Calculated properties

When rhombohedral SnSe2 (space group R-3m) is calculated with r²SCAN+D3(BJ)-ATM, the computed VBM–CBM gap is 0.63 eV. When SnSe2 (1T layered hexagonal (trigonal), P-3m1) is measured, the band gap is 1.0 eV (optical absorption).
We ran TM on orthorhombic GaCl (space group Cmcm) (+1.6% uniaxial strain along [001]) (remark: doubtful: the gap is so narrow that the bands may be crossed or inverted) and found that its computed VBM–CBM gap is 0.14 eV.
When CsScS2 (space group P63/mmc) is calculated with TPSS, the computed VBM–CBM gap is 1.85 eV.
When orthorhombic CoTeI (space group Pmmn) (+2.4% uniaxial strain along [100], other dimensions held) is calculated with HSE, the computed VBM–CBM gap is 0.00 eV.
We ran evGW0@r²SCAN on orthorhombic MgCa2S3 (space group Immm) and found that its computed VBM–CBM gap is 4.73 eV.
We ran GW (G0W0@r²SCAN) on tetragonal ZnBeTe2 (space group I-42d) and found that its computed VBM–CBM gap is 2.98 eV.
We ran r²SCAN+D4+SOC on tetragonal BiAg3S4 (space group I-42m) and found that its computed VBM–CBM gap is 0.00 eV.
We ran DD-r²SCANH on monoclinic Cu4Cs4Te3Se (space group Cm) (-4.5% uniaxial strain along [100]) and found that its computed VBM–CBM gap is 3.27 eV.